* Au2BaS4Si [I222]: r2SCAN meta-GGA formation energy per atom -1.00 eV/atom
* BaHfNi2O6 [Pmm2]: r2SCAN+U magnetic moment 0.00 μB per atom
* K2LiNaNb4O8 [P3m1]: HSE06 hybrid DFT calculated energy gap 2.18 eV
* Al3CsRb2Si14 [R-3]: LAK magnetic moment 0.00 μB per atom
* strontium gallium tantalate (Sr2GaTaO6) [I4/m]: r2SCAN meta-GGA formation energy per atom -3.05 eV/atom
* Sr3TaO5 [P21]: r2SCAN meta-GGA volumetric mass density 6.01 g/cm^3, decomposition energy (negative if stable) 36 meV per atom, cohesive energy of the solid 6.14 eV/atom
* CrS4Zn2 [Pmn2_1]: r2SCAN+rVV10 V/N 18.2 Å^3/atom
* CdGa4O8Sr [Imm2]: r2SCAN meta-GGA formation energy per atom -2.12 eV/atom
* Ni6Sn6Ta5 [Cm]: r2SCAN meta-GGA bulk elastic modulus 149 GPa
* GaNi [P2_13]: DFT (PBEsol) formation energy per atom -0.45 eV/atom [experiment: GaNi (Pm-3m): formation enthalpy -89.7 kJ/mol (give or take 0.02, by high-temperature direct synthesis calorimetry)]
* MgMn7 [Im-3m], transition: Curie: r2SCAN disordered spins Curie temperature T_C in the mean-field approximation from the spin-disordered state 982 K
* CoLa2S5Ti [Pnma]: r2SCAN+rVV10 maximum local magnetic moment 1.76 Bohr magnetons, saturation magnetic polarisation J_s 0.00 T
* SiSeF8 [P-3]: r2SCAN+rVV10 volumetric mass density 3.13 g/cm^3, decomposition energy (negative if stable) -15 meV per atom, cohesive energy of the solid 4.09 eV/atom
* K3SbTe3Se [R3m]: HSE06 with spin-orbit coupling HSE06 spin splitting at the conduction band minimum 2 meV, CBM Rashba splitting coefficient calculated with HSE06 0.13 eV Å, single-axis share of the spin texture at the conduction band minimum in HSE06 50 %, overall weight of one spin axis in the CB-edge spin texture with the HSE06 hybrid functional 50 %, valley splitting energy at the top of the valence band with the HSE06 hybrid functional 0.000 meV, HSE06 lowest direct band gap minus fundamental band gap, both including spin–orbit coupling 0.00 eV
* A15 Nb3Te: r2SCAN meta-GGA shear modulus μ 92 GPa, elastic modulus 235 GPa
* CaO5Ru [P2_1/c]: r2SCAN meta-GGA volumetric mass density 3.63 g/cm^3, decomposition energy (negative if stable) 96 meV per atom, cohesive energy of the solid 4.69 eV/atom
* Si3W [P4_2/mnm]: r2SCAN meta-GGA volumetric mass density 6.40 g/cm^3, decomposition energy (negative if stable) 464 meV per atom, cohesive energy of the solid 5.26 eV/atom, Fermi-level density of states 0.40 per eV per atom
* SnNbSe4 [P312]: r2SCAN+rVV10 (remark: the magnetic order is undecided) magnetic moment 0.16 μB per atom
* xenon dibromide (XeBr2) [Imma]: r2SCAN+rVV10 formation energy per atom -0.04 eV/atom
* NScZn [Pmma]: r2SCAN meta-GGA volumetric mass density 5.60 g/cm^3, decomposition energy (negative if stable) 21 meV per atom, cohesive energy of the solid 4.86 eV/atom, Fermi-level density of states 0.08 per eV per atom
* O5SiSnZn [Pnnm]: r2SCAN+rVV10 magnetic moment 0.00 μB per atom
* MnMo3 [Fm-3m], double counting: fixed, bands: r2scan, kelvin: 600: r2SCAN+DMFT at 600 K with a fixed double counting, paramagnetic paramagnetic DMFT band gap 0.0 eV, DMFT quasiparticle mass enhancement m*/m_b 1.44, Sommerfeld constant per formula unit calculated within DMFT 14.4 mJ/(mol K²), largest long-lived local moment along one axis in paramagnetic DMFT 0.77 Bohr magnetons, largest DMFT instantaneous local moment m_inst along the spin quantisation axis 2.13 Bohr magnetons
* GeLi2Mn2O5 [Pnma]: r2SCAN meta-GGA shear modulus μ 33 GPa, elastic modulus 87 GPa
* MgO4Zn3 [I-42m]: r2SCAN meta-GGA calculated energy gap 1.84 eV [experiment: Mg0.25Zn0.75O (alloy, wurtzite, P63mc): band gap 3.8 eV (film, 300 K, optical absorption)]